{"compound": "orthorhombic germanium monosulfide", "space_group": "Pnma", "system": "point defect Sb_{Ge}, 1 of 16 replaced", "lab value": "undoped GeS (orthorhombic layered, Pnma): band gap = 1.69 eV (80 K, optical absorption)", "method": "HSE06", "computed largest eigenvalue gap in the neighborhood of the Fermi level [eV]": 1.036, "computed gap between the highest occupied and lowest unoccupied levels [eV]": 0.000}
{"compound": "Cd4SSe2Te", "space_group": "R3m", "system": "neutral point defect S_{Se} (site 1 of 2), 32 atoms per supercell", "method": "N12-SX", "computed largest eigenvalue gap in the neighborhood of the Fermi level [eV]": 0.833, "computed gap between the highest occupied and lowest unoccupied levels [eV]": 0.833}
{"compound": "stibnite antimony trisulfide", "space_group": "Pnma", "system": "substitutional vanadium impurity at the antimony site (3-fold site), 6.25% V-doped", "lab value": "undoped Sb2S3 (orthorhombic, Pnma): band gap = 1.72 eV (298 K, direct)", "method": "rVV10", "computed largest eigenvalue gap in the neighborhood of the Fermi level [eV]": 0.308, "computed gap between the highest occupied and lowest unoccupied levels [eV]": 0.308}
{"compound": "Ag4Cl3Br", "space_group": "I-42m", "system": "S substituting for Cl (site 2 of 2), 1 in 12", "method": "HSE06", "computed largest eigenvalue gap in the neighborhood of the Fermi level [eV]": 1.917, "computed gap between the highest occupied and lowest unoccupied levels [eV]": 0.000}
{"compound": "calcium vanadium fluoride (CaVF5)", "space_group": "C2/c", "method": "HSE06", "computed largest eigenvalue gap in the neighborhood of the Fermi level [eV]": 3.429, "computed gap between the highest occupied and lowest unoccupied levels [eV]": 3.429, "largest atomic spin magnetic moment [Bohr magnetons]": 1.631}
{"compound": "hexagonal gallium(III) sulfide", "space_group": "P61", "lab value": "Ga2S3 (Cc): band gap = 3.4 eV", "method": "DD-RSH-CAM", "computed largest eigenvalue gap in the neighborhood of the Fermi level [eV]": 3.512, "computed gap between the highest occupied and lowest unoccupied levels [eV]": 3.512}
{"compound": "cubic sodium tetraselenophosphate", "space_group": "I-43m", "method": "HSE06", "computed largest eigenvalue gap in the neighborhood of the Fermi level [eV]": 2.179, "computed gap between the highest occupied and lowest unoccupied levels [eV]": 2.179}
{"compound": "HfV2WO10", "space_group": "P4", "method": "M06", "computed largest eigenvalue gap in the neighborhood of the Fermi level [eV]": 3.175, "computed gap between the highest occupied and lowest unoccupied levels [eV]": 3.175}
{"compound": "magnesium cadmium mercury selenide (Mg2Cd4HgSe7)", "space_group": "R3m", "method": "r2SCAN", "computed largest eigenvalue gap in the neighborhood of the Fermi level [eV]": 0.726, "computed gap between the highest occupied and lowest unoccupied levels [eV]": 0.726}
{"compound": "Hg2Zn4S3Se3", "space_group": "P3m1", "system": "point defect Cd_{Hg} (site 2 of 2), 1 of 8 replaced", "method": "DD-r2SCANH", "computed largest eigenvalue gap in the neighborhood of the Fermi level [eV]": 1.844, "computed gap between the highest occupied and lowest unoccupied levels [eV]": 1.844}
{"compound": "NaPS3", "space_group": "P21/m", "system": "point defect As_{S} (site 3 of 5), 1 of 24 replaced", "method": "HSE06", "computed largest eigenvalue gap in the neighborhood of the Fermi level [eV]": 1.719, "computed gap between the highest occupied and lowest unoccupied levels [eV]": 1.719, "total magnetization of the cell [Bohr magnetons]": 1, "largest atomic spin magnetic moment [Bohr magnetons]": 0.347}
{"compound": "cubic strontium titanate", "space_group": "Pm-3m", "system": "point defect Zr_{Sr}, 1 of 8 replaced", "lab value": "undoped SrTiO3 (Pm-3m): band gap = 3.2 eV (powder, photoelectrochemical photocurrent spectrum)", "method": "r2SCAN", "remark": "doubtful: the moment doesn't fit the electron count, so bands are partly filled on this k-mesh", "computed largest eigenvalue gap in the neighborhood of the Fermi level [eV]": 2.537, "computed gap between the highest occupied and lowest unoccupied levels [eV]": 0.000}
{"compound": "MnVP2O8F2", "space_group": "P-1", "system": "neutral point defect Vac_{F}, 28 atoms per supercell", "method": "HISS", "remark": "doubtful", "computed largest eigenvalue gap in the neighborhood of the Fermi level [eV]": 2.197}
{"compound": "Ag3TeSe3Br", "space_group": "R3m", "system": "point defect As_{Se}, 1 of 12 replaced", "method": "DD-r2SCANH", "remark": "doubtful", "computed largest eigenvalue gap in the neighborhood of the Fermi level [eV]": 1.286}
{"compound": "KFeMo2O8", "space_group": "P-3", "method": "DD-RSH-CAM", "computed largest eigenvalue gap in the neighborhood of the Fermi level [eV]": 5.878, "computed gap between the highest occupied and lowest unoccupied levels [eV]": 5.878, "largest atomic spin magnetic moment [Bohr magnetons]": 4.444}
{"compound": "copper tin gallium oxide (CuSn2GaO4)", "space_group": "C2/m", "method": "r2SCAN+rVV10", "computed largest eigenvalue gap in the neighborhood of the Fermi level [eV]": 0.879, "computed gap between the highest occupied and lowest unoccupied levels [eV]": 0.879}